Compound; Symmetry; Case; Theory; Remark; Result; lab value
alpha-silver orthovanadate; -; (001) in-plane biaxial strain of +3%, no out-of-plane cell relaxation; PET-MAD-S 1.6 (machine-learned potential); -; "energy relative to the unstrained cell 8.911 meV/atom; mean in-plane stress, positive in tension 2.852 GPa"; -
TiSiC2; R3m; -; r²SCAN; -; mean electron effective mass 0.83 m_e; -
trigonal InGaAlP₃; P3m1; shear strain of +3% between the [0001] and [112̄0] directions; GGA-PBE; -; "energy relative to the unstrained cell 2.294 meV/atom; shear stress 1.082 GPa"; -
tetragonal SrCaCu₂O₄; P4/mmm; under biaxial strain of +0.5% in the (001) plane; GGA-PBE; -; volume 13.1 Å³/atom; -
orthorhombic CsLaAl₂Ge₂; Pmm2; -; GGA-PBEsol; -; formation energy -0.25 eV/atom; -
rhombohedral Ge₂C₃; R3m; under biaxial strain of -3% in the (0001) plane; rVV10; doubtful; density of states within about 0.2 eV of the Fermi level 0.148 states/eV per atom; -
GeSi4; R3m; +1.5% biaxial strain in the (0001) plane; Tersoff (force field); -; volume 21.0 Å³/atom; -
CdNiTiTe₄; -; 2D sheet, +1.5% in-plane biaxial strain; GGA-PBE; -; net magnetic moment 0.05 μB/atom; -
cubic indium suboxide; Pn3̄m; -; r²SCAN; -; volume 21.3 Å³/atom; -
B2 ZnAu; Pm3̄m; -; LDA; -; formation energy -0.25 eV/atom; formation enthalpy -46.1 kJ/mol (298 K)
trigonal magnesium tin nitride; P3m1; under 4 GPa pressure; MACE-MPA-0 (machine-learned potential); without LO-TO splitting; highest zone-center phonon frequency 647 cm-1; -
trigonal Mo₂Re₂S₇Se; P3m1; -; PBE+D3(BJ); -; "lattice constant a 3.145 Å; lattice constant c 24.18 Å; density 6.954 g/cm³; mean distance to the nearest neighbour 2.405 Å; shortest distance from Se to its first shell of neighbours 2.583 Å; longest distance from Se to its first shell of neighbours 2.583 Å"; -
tetragonal hafnia; -; under biaxial strain of -3% in the (001) plane; GGA-PBEsol; without LO-TO splitting; highest zone-center phonon frequency 738 cm-1; unstrained HfO2 (P21/c): highest zone-centre phonon 773 cm⁻¹ (Raman scattering)
rhombohedral Tl₃AsS₃; R3m; under biaxial strain of +1% in the (112̄0) plane; GGA-PBEsol; -; "hole mass (harmonic mean over directions) 0.381 m_e; energy relative to the unstrained cell 0.539 meV/atom; mean in-plane stress, positive in tension 0.369 GPa"; -
jacutingaite-type Pd₂HgSe₃; -; -; GGA-PBE; -; "density 8.237 g/cm³; mean distance to the nearest neighbour 2.560 Å; lattice constant a 7.473 Å; lattice constant c 5.422 Å; mean distance from the Pd site to its first shell of neighbours 2.514 Å"; a = 7.31, c = 5.283 Å (powder diffraction)
SrHgBr3; R3c; -; PET-MAD-S 1.6 (machine-learned potential); -; volume 35.8 Å³/atom; -